Formula, experimental value, Theory, Longitudinal acoustic velocity (vL) [km s⁻¹], Transverse speed of sound [km s⁻¹], ΘD [K]
rock salt europium monotelluride, "Debye temperature 189 K (single crystal, from elastic constants, from ultrasonic elastic constants at 77.6 K)", vdW-DF-cx, 3.24, 1.93, 190